Calculations on Sn$_{2}$BiNbO$_{6}$ in R3 with B1WC yield a computed smallest direct gap of 3.362 eV.
Calculations on C5H4O3 in P21/c (at 6 GPa) with LDA yield a computed smallest direct gap of 3.180 eV.
With HSE06, we obtain for chalcopyrite CuInS$_{2}$ in I$\bar{4}$2d a computed smallest direct gap of 1.234 eV. In experiments on it, the band gap is 1.53 eV (chalcopyrite, single crystal, 300 K, spectroscopic ellipsometry).
Calculations on Al$_{2}$Si$_{2}$O$_{7}$ in P2$_{1}$/m with HSE06 yield a computed smallest direct gap of 6.409 eV.